Compound & Space group & Case & measured & Method & Remark & Result \\
\hline
ordered Ga0.125Al0.875As & P-4m2, no. 115 & +3% biaxial strain in the (001) plane & - & PBE & - & E_strain 13.24 meV atom⁻¹; average in-plane stress (tensile positive) 2.908 GPa \\
MoReSe4 & P-6m2 & - & - & LDA & doubtful: it includes the strain energy of another functional's geometry & E_f -0.40 eV atom⁻¹ \\
Cs2PbSnI6 & P4/mmm, no. 123 & - & Cs2PbSnI6 (alloy, Pnma): band gap = 1.35 eV (film, optical absorption onset) & PBE & - & calculated bandgap energy 0.87 eV \\
Zr10AlPb6Sn & P-31m, no. 162 & - & - & r²SCAN & - & unit cell dimension a 8.879 Å; unit-cell edge length c 5.978 Å; crystallographic density D_x 9.363 g/cm^3; mean nearest-neighbour distance 2.926 Å \\
LiSbSe2 & Pmmn, no. 59 & - & - & PBE & - & relative energy vs. I41/amd ordering 6.049 meV atom⁻¹ \\
ordered Mg0.2Zn0.8O & R3m, no. 160 & - & - & MACE-MPA-0+D3(BJ) (machine-learned potential) & - & lowest optical-branch frequency at the BZ center (negative for an imaginary mode) 57.43 cm⁻¹ \\
A15 Nb3Au & - & - & a = 5.21 Å (A15) & PBEsol & - & crystallographic density D_x 11.41 g/cm^3; mean nearest-neighbour distance 2.663 Å; unit cell dimension a 5.173 Å; average Nb-site bond length (14 nearest neighbors) 3.006 Å \\
α-Sr2VO4 & I4/mmm, no. 139 & -0.75% biaxial strain in the (110) plane & - & PBEsol & - & DOS within ~0.2 eV of E_F 0.328 states/eV per atom; spin polarization near the Fermi level 82.42 %; largest on-site spin moment 0.585 μ_B; E_strain 1.404 meV atom⁻¹; average in-plane stress (tensile positive) -2.236 GPa \\
TiTaC2 & P4/mmm & - & - & SevenNet-l3i5 (machine-learned potential) & - & atomic volume 10.8 A^3/atom \\
IrNiGeSi & Pm & - & - & r²SCAN & - & DOS within ~0.2 eV of E_F 0.222 states/eV per atom \\
Tl3Br2I & P-6m2, no. 187 & +1% uniaxial strain along [0001] & - & PBEsol & - & total (electronic + ionic) dielectric constant 18.1 \\
ordered AlP0.25As0.75 & Pmm2, no. 25 & +1.5% biaxial strain in the (001) plane & - & PET-MAD-S 1.6+D3(BJ) (machine-learned potential) & - & atomic volume 22.3 A^3/atom \\
Ba2SrTi3O9 & Cm, no. 8 & +2.25% biaxial strain in the (001) plane & - & SevenNet-l3i5 (machine-learned potential) & - & atomic volume 13.5 A^3/atom \\
InGaAlAs3 & Cm, no. 8 & - & - & PBE+D3(BJ) & - & E_f -0.30 eV atom⁻¹ \\
ordered ZnS0.5Se0.5 & P3m1, no. 156 & -1.2% biaxial strain in the (0001) plane & - & HSE06@PBE & - & calculated min. direct gap 2.626 eV \\
Fe5Pt2Ni3 & P4/mmm & -0.5% biaxial strain in the (001) plane & - & PET-OMat-S (machine-learned potential) & - & atomic volume 12.2 A^3/atom \\
Ba4InNbO8 & C2/m & - & - & r²SCAN & - & shortest bond length from In to its first coordination sphere 2.071 Å; maximum distance from In to its first-shell neighbors 2.222 Å \\
Mg5Se4Te & I-4m2 & - & - & r²SCAN & - & E_f -1.38 eV atom⁻¹ \\
TiAlO3 & R3c & - & - & SevenNet-l3i5 (machine-learned potential) & without LO-TO splitting & maximum zone-center phonon frequency (no LO-TO splitting) 642 cm⁻¹ \\
stannous sulfide & - & sheet, -1.5% biaxial strain in its plane & - & HSE06@PBE & - & calculated bandgap energy 1.82 eV \\
MnCu3 & Cmmm, no. 65 & -0.75% uniaxial strain along [010] & - & SevenNet-0 (machine-learned potential) & not the ground state & atomic volume 12.4 A^3/atom \\
AgCu2Sb & R-3m & at 4.5 GPa & - & r²SCAN & - & unit cell dimension a 4.480 Å; unit-cell edge length c 21.92 Å; crystallographic density D_x 9.328 g/cm^3; mean nearest-neighbour distance 2.621 Å \\
HgSiO3 & R32 & - & - & SevenNet-l3i5 (machine-learned potential) & - & atomic volume 11.0 A^3/atom \\
ordered TaS0.25Se1.75 & P3m1, no. 156 & - & - & PBEsol & doubtful & DOS within ~0.4 eV of E_F 0.633 states/eV per atom \\